SrAlGeH (P3m1), +2% biaxial strain in the (10-10) plane; PBEsol (remark: without LO-TO splitting); highest Γ-point phonon frequency 1204 1/cm; vs lab value: unstrained SrAlGeH (P3m1): highest zone-centre phonon = 1220 cm⁻¹ (powder, FT-IR absorption in a KBr pellet)
InBr (Cmcm), -4.5% biaxial strain in the (010) plane, other dimensions held; LDA (remark: without LO-TO splitting); highest Γ-point phonon frequency 120 1/cm
Mn2Nb5 (I4/mmm); SevenNet-0 (machine-learned potential) (remark: without LO-TO splitting); highest Γ-point phonon frequency 222 1/cm
CrNi6Sn (P4/mmm); PET-OMat-S (machine-learned potential) (remark: without LO-TO splitting); highest Γ-point phonon frequency 278 1/cm